Simulation summary

NbFe₄ (space group I4/mmm) | rVV10 | total magnetic moment per atom 1.6 μB/atom
CrFeCoSi (space group F4̄3m) | BLYP | total magnetic moment per atom 0.7 μB/atom [experimental value: CrFeCoSi (alloy, Fm-3m): saturation moment per atom 0.705 μB (saturation magnetization)]